Computed values

| crystal | symmetry | system | measured | theory | remark | workfunction [eV] |
|---|---|---|---|---|---|---|
| Mg3Cd | P63/mmc | (10-11) surface, 7.4 Å film | - | LDA | - | 3.90 |
| CuGaI4 | C2/m | sheet, 2 layers | - | PBEsol+D3 | - | 5.02 |
| (110)-oriented Cr1 Ru2 Zr1 surface | P4/mmm, No. 123 | thickness t = 4.5 Å | - | PBE | - | 4.12 |
| Ga2Ta3 | P4/mbm | (100) surface, 6.8 Å film | - | optB88-vdW | - | 4.17 |
| (010)-oriented Cu5 Mg3 surface | Amm2, No. 38 | thickness t = 12.0 Å | - | PBEsol | - | 4.34 |
| GeSb2Te4 | R-3m | (10-11) surface, 11.0 Å film | - | PBEsol | - | 4.33 |
| (001)-oriented tetragonal WSi2 surface | - | thickness t = 3.9 Å | WSi2 (I4/mmm): work function 4.7 eV (300 K) | r²SCAN | - | 4.51 |
| In2 S4 Zn1 | - | selenium substitutional on sulfur (next to 3 Zn) in a sheet, 1 out of 16 | - | rSCAN | doubtful | 6.69 |
| S4 Ta1 W1 | Cm, No. 8 | 2D slab, number of layers: 1 | - | LDA | - | 6.09 |
| Ge1 Sb2 Se2 Te2 | R3m, No. 160 | 2D slab, 2L | - | LDA | doubtful | 5.37 |
| (010)-oriented Ni1 Pd1 Si2 surface | P2_1/m, No. 11 | thickness t = 3.4 Å | - | PBE | - | 4.57 |
| Al1 Fe1 | - | thin (110)-oriented layer, ≈8 Å thick, Al → Sn substitution at the outermost Al sites | - | PBEsol | - | 4.28 |
| (110)-oriented Al1 Fe3 surface | Fm-3m, No. 225 | thickness t = 8.0 Å | - | PBEsol | - | 4.82 |
| SnGe | Pmma | (001) surface, 18.5 Å film, hydrogen-capped | - | PBEsol | - | 4.45 |
| (100)-oriented Co1 Cu1 surface | C2/m, No. 12 | thickness t = 8.1 Å | - | r²SCAN | - | 4.83 |
| (100)-oriented Ni1 Si2 Ti1 surface | Pmmn, No. 59 | thickness t = 7.7 Å | - | PBEsol | - | 4.64 |
| (11-20)-oriented Al4 Li5 surface | P-3m1, No. 164 | thickness t = 6.7 Å | - | PBE+D3(BJ) | - | 4.00 |
| (100)-oriented As2 La1 Ru2 surface | I4/mmm, No. 139 | thickness t = 4.2 Å | - | PBEsol | - | 3.81 |
| 2H graphite (C) | - | 2D slab, 3L | C (graphene monolayer, P63/mmc): work function 4.4 eV (monolayer, UPS) | LDA | doubtful | 4.53 |
| Ag | Fm-3m | (001) surface, 6.2 Å film | work function 4.64 eV (fcc, single crystal, (001) face) | PBEsol | - | 4.44 |
| Bi | - | (11-20) film, about 9 Å thick, with In for the outermost Bi | - | HSE06 | doubtful: this k-mesh is coarse for a metal | 4.05 |
| Bi1 Sb1 Te3 | - | silicon substitutional on bismuth in a sheet, doped with 25% silicon | - | PBEsol | - | 4.99 |
| CrFeTe2 | Imm2 | (010) surface, 11.4 Å film | - | AM05 | - | 4.35 |
| hcp Pb | P63/mmc | (0001) surface, 11.9 Å film | Pb (A1 (fcc), Fm-3m): work function 4.02 eV (thermionic emission) | PBE | - | 3.77 |